DFT (PBEsol) run on orthorhombic TiCu [Pmma, #51] finished: formation energy = -0.09 eV/atom [expt.: TiCu (P4/nmm): formation enthalpy = -22.2 kJ/mol (powder, calorimetry)]
PBE+rVV10L run on TaNbMoP3 [P-6] finished: formation energy = -0.90 eV/atom
DFT (PBE) run on TiNbC2 [I41/amd] (remark: doubtful: it includes the strain energy of another functional's geometry) finished: formation energy = -0.79 eV/atom
DFT (PBEsol) run on TiTaC2 [P4/mmm] finished: formation energy = -0.87 eV/atom
r2SCAN meta-GGA run on rhombohedral TiNbC [R3m, #160] finished: formation energy = -0.66 eV/atom
r2SCAN meta-GGA run on rhombohedral ordered Ge₀.₅Si₀.₅C [R3m, #160] finished: formation energy = 0.26 eV/atom
DFT (PBEsol) run on CuAl2-type AgIn₂ finished: formation energy = -0.05 eV/atom
DFT (PBEsol) run on cubic ordered Hf₀.₇₅Zr₀.₂₅N [Pm3̄m, #221] finished: formation energy = -1.89 eV/atom